Simulation summary

PET-OMat-S (machine-learned potential) run on In3Al2P2N2As in Pm, +3% uniaxial strain along [001], other dimensions held finished: E_strain = 8.548 meV per atom, uniaxial stress (tension positive) = 4.464 GPa
vdW-DF-C09 run on BaYAlO4 in Imma finished: theoretical direct gap Eg,dir = 2.740 eV
PBEsol run on Zr-Au-Al-Ga compound Zr4Au4AlGa3 in #215 (remark: doubtful: two programs disagree under PBEsol) finished: RI at 193 nm = 1.521
PBEsol run on S5TeZn6 in #5 finished: theoretical direct gap Eg,dir = 1.606 eV
LDA run on calcium cadmium phosphide CaCd2P2 in #164, biaxial ε∥ = -2%, (0001) plane finished: V/N = 20.4 A^3/atom; vs lab value: unstrained CaCd2P2 (P-3m1): volume 22.28 Å³/atom (diffraction)
r2SCAN+rVV10 run on yttrium nickel aluminum silicide YNiAl4Si2 in #166 finished: theoretical band gap = 0.00 eV
r2SCAN run on CdHgSi2P4 in I-4 finished: theoretical band gap = 1.61 eV
r2SCAN run on B2Ce3N3Ni2 in #139, (001) in-plane biaxial strain of +1%, no out-of-plane cell relaxation finished: ⟨dNN⟩ = 2.022 Å, d_min(N–first shell) = 1.467 Å, largest N–ligand distance in the first coordination shell = 2.574 Å